r²SCAN+D4 run on CsTa3O6(SeO3)2 [P-3m1] finished: ΔEf = -2.4 eV per atom
RPBE run on lanthanum tritelluride (LaTe3) [Cmcm] (remark: it relaxed far from the starting structure) finished: ΔEf = -1.1 eV per atom
B3LYP run on 3R-LaCuO2 finished: ΔEf = -2.6 eV per atom
r²SCAN+D3 run on lithium trihydrogen selenite (Li(H2SeO3)(HSeO3)) [Pc] finished: ΔEf = -1.1 eV per atom; vs experiment: formation enthalpy -1371.7 kJ/mol, or -1.1847 eV/atom (single crystal, 298.15 K, solution calorimetry)
PBE+D3 run on rock-salt ytterbium(II) selenide finished: ΔEf = -2.0 eV per atom; vs experiment: formation enthalpy -443.9 kJ/mol (298 K)
RPBE run on α-BaZn2As2 [Pnma] finished: ΔEf = -0.7 eV per atom
PBEsol run on LaAu [Pnma] finished: ΔEf = -0.8 eV per atom
SCAN run on WOCl4 [I4] finished: ΔEf = -1.4 eV per atom; vs experiment: formation enthalpy -671.1 kJ/mol, or -1.159 eV/atom (298.15 K)
r²SCAN+rVV10 run on Bi3O4Cl [C2/c] finished: ΔEf = -1.4 eV per atom
MS2 run on Ru2VSi [Fm-3m] finished: ΔEf = -0.6 eV per atom
PBE run on M'-YTaO4 [P2/c] finished: ΔEf = -3.3 eV per atom; vs experiment: formation enthalpy -2067 kJ/mol (M' monoclinic, powder, 298 K, oxide melt solution calorimetry with literature oxide enthalpies)
r²SCANh run on B2 ScRh [Pm-3m] finished: ΔEf = -1.2 eV per atom; vs experiment: formation enthalpy -189 kJ/mol